Formula, Space group, System, experiment, Method, Remark, Average κL at 300 K [W/m·K], Lattice thermal conductivity perpendicular to the c axis at 300 K [W/m·K], c-axis lattice thermal conductivity at 300 K [W/m·K], Mean κ_lat of the monoisotopic crystal at T = 300 K [W/m·K]
tetragonal Ga2SbBi, I-42d, -, -, r²SCAN, doubtful, 14.16, 14.37, 13.75, 14.35
beta-GaSe, -, at 2 GPa, "GaSe (P-6m2) at ambient pressure: thermal conductivity = 16.2 W/(m K) (single crystal, in the basal plane, 300 K, read from curves of Guseinov & Rasulov 1966), thermal conductivity = 2 W/(m K) (single crystal, along c, 300 K, read from curves of Guseinov & Rasulov 1966); GaSe (phase not stated) at ambient pressure: thermal conductivity = 9 W/(m K) (in the basal plane)", PET-OMat-S+D3(BJ) (machine-learned potential), -, 14.09, 19.48, 3.309, 14.71